Computed values

Q: What does PBE give for 1T-RhTe2 [P-3m1] (-2.4% equibiaxial strain in (0001))?
A: The mean density of states in a window of roughly ±0.2 eV centred on E_F is 0.499 states/eV per atom, the average electron speed at the Fermi level is 6.691 10⁵ m/s, the strain energy per atom is 11.36 meV per atom and the average of the two in-plane principal stresses (tension taken as positive) is -3.101 GPa.

Task: estimate the PBEsol result for TiSi3O8 [Immm].
Answer: average volume per atom 9 Å3/atom

Measurements on Ge (Fd-3m) find a volume of 22.64 Å³/atom (298 K, diffraction).
Q: What does GFN1-xTB (tight binding) give for Ge [Ia-3]?
A: The average volume per atom is 23 Å3/atom.

Q: What does PET-OMat-S (machine-learned potential) give for In5SbAs4 [I-4m2]?
A: The softest optical mode frequency at q = 0 (negative if unstable) is 36.82 cm-1.

Task: estimate the CHGNet 0.3.0 (machine-learned potential) result for Ga2Al2Sb3As [R3m] (+1% biaxial strain in the (11-20) plane).
Answer: average volume per atom 28 Å3/atom

When unstrained RbAuSe (Cmcm) is measured, the volume is 31.76 Å³/atom (diffraction).
Q: What does r2SCAN give for RbAuSe [Cmcm] (+4.5% equibiaxial strain in (001))?
A: The average volume per atom is 35 Å3/atom.

Task: estimate the MACE-MPA-0 (machine-learned potential) result for LaPdGa2 [Cmmm] (remark: without LO-TO splitting).
Answer: ω_max(Γ) 195 cm-1

Task: estimate the PBE result for AuAlSe2 [R3m].
Answer: average volume per atom 27 Å3/atom

When PbRuO3 (orthorhombic perovskite Pbnm, Pnma) is measured, the bulk modulus is 189.8 GPa (powder, 300 K, synchrotron XRD in diamond anvil cell).
Task: estimate the PBEsol result for PbRuO3 [Pm-3m].
Answer: bulk modulus B 190 GPa

Q: What does WC give for thenardite (Na2SO4) [Fddd] (+4.5% biaxial strain in (001), no Poisson relaxation)?
A: The strain energy per atom is 14.12 meV per atom and the average of the two in-plane principal stresses (tension taken as positive) is 3.369 GPa.

Task: estimate the PBE result for Sc7InN8 [P2/m] (under uniaxial strain of -2.4% in the [001] direction).
Answer: maximum distance from N to its first-shell neighbors 2.353 Å and mean transverse normal strain 0.482 %

Task: estimate the optB88-vdW result for WReS3Se [P3m1].
Answer: net spin moment 0.1 Bohr magnetons per atom

In the lab, GaN (P63mc) shows a volume of 11.52 Å³/atom (diffraction).
Task: estimate the PBEsol result for GaN [R-3m].
Answer: average volume per atom 12 Å3/atom

Q: What does revPBE give for Ti5Cr2N7 [C2/m] (C2/m ordering, 48% unlike pairs)?
A: The mean density of states in a window of roughly ±0.4 eV centred on E_F is 0.394 states/eV per atom, the electron spin polarization in an energy window around E_F is -20.94 % and the maximum site-projected spin moment is 1.607 μB.

Q: What does PBE give for TaNb4P5 [R-3m]?
A: The mean density of states in a window of roughly ±0.2 eV centred on E_F is 0.706 states/eV per atom.

Q: What does r2SCAN give for an atomically thin sheet of MnBr2 (under an in-plane biaxial strain of +0.5%)?
A: The E_vac − E_VBM is 6.6 eV.